Computed values

| Crystal | Space group | System | Theory | Remark | Result | experiment |
|---|---|---|---|---|---|---|
| SrFeO4 | I41/amd | - | HSE06 hybrid DFT | - | largest atomic moment 1.38 μB; magnetisation 0.00 T; lead of parallel spins over the best other order -8 meV per magnetic atom | - |
| triclinic Ca15Ge8SiO32 | P1 | - | r²SCANh | - | net moment 0.00 μB/atom | - |
| hexagonal CaTe | P6_3/mmc | - | HSE06+D3 | - | calculated band gap 2.65 eV | CaTe (Fm-3m): optical gap = 4.1 eV |
| tetragonal Sr3GeO5 | P4/ncc | - | r²SCAN+rVV10 | - | volume 15.1 Å³/atom | - |
| La3FeO6 | Cmc21 | - | HSE06 hybrid DFT | - | volume 15.8 Å³/atom | - |
| monoclinic Cs5AsSe4 | P2_1 | - | HSE06+D3 | - | energy of formation -1.09 eV/atom | - |
| NaLi3Mg4Sb4O16 | I-42d | - | HSE06 hybrid DFT | - | calculated least direct gap 4.77 eV | - |
| trigonal Rb2Na4Ba6Sr3Te12 | P-3m1 | - | vdW-DF-cx | - | volume 39.0 Å³/atom | - |
| orthorhombic Ca4Cu3Ga | Amm2 | (001) surface plane | RPBE | - | adsorption energy of H by RPBE -0.32 eV | - |
| orthorhombic RhIrB2 | Pmma | - | r2SCAN meta-GGA | - | volume 11.1 Å³/atom | - |
| hexagonal ScCoSi | P-62m | - | r2SCAN meta-GGA | - | volume 14.8 Å³/atom | - |
| triclinic Bi12RhTa2ReO28 | P1 | - | HSE06 hybrid DFT | - | calculated band gap 2.02 eV | - |
| monoclinic TiWAs4 | C2/m | - | r2SCAN meta-GGA | - | net moment 0.00 μB/atom | - |
| trigonal Rh2In3 | P-3m1 | - | DFT (PBEsol) | - | shear modulus 47 GPa; Young's modulus 127 GPa | - |
| tetragonal KBaTeF | P4/nmm | - | r²SCAN+rVV10 | - | volume 30.3 Å³/atom | - |
| orthorhombic Mg2MnN2 | Immm | - | HSE06 hybrid DFT | - | calculated band gap 0.49 eV | - |
| hexagonal Ba4Nb2O9 | P6_3/m | - | DD-RSH-CAM with spin-orbit coupling | - | calculated excess of the least direct gap over the band gap by DD-RSH-CAM 0.00 eV | - |
| SrPtO3 | P63cm | - | r2SCAN meta-GGA | - | bulk modulus 85 GPa | - |
| tetragonal Zr3Os2Hg2 | P4/mmm | - | r2SCAN meta-GGA | - | net moment 0.00 μB/atom | - |
| trigonal MgGa4SnTe4I4 | P3m1 | - | r2SCAN meta-GGA | - | shear modulus 9 GPa; Young's modulus 22 GPa | - |
| tetragonal Hf3ZrO8 | I-42m | (001) surface plane, slab: large | the study of adsorption in HSE06 (starting from r²SCAN's structures) | on one of two sides that nearly tie | adsorption energy of F by HSE06 1.40 eV | - |
| La2MgMnO6 | P21/c | (11-2) surface, slab: large | the study of adsorption in HSE06 (starting from r²SCAN's structures) | - | adsorption energy of OH by HSE06 1.21 eV | - |
| Mg(OH)2 | Fd-3m | - | r2SCAN meta-GGA | - | volume 9.1 Å³/atom | Mg(OH)2 (P-3m1): volume = 8.20 Å³/atom (diffraction) |
| Sn5O8 | P21/c | - | HSE06 hybrid DFT | - | calculated band gap 1.45 eV | - |